## In2BaSe4 [No. 70]
hybrid DFT (HSE06) results
theoretical band gap: 2.7 eV
measured: band gap 2.62 eV (single crystal, 11 K, optical energy gap)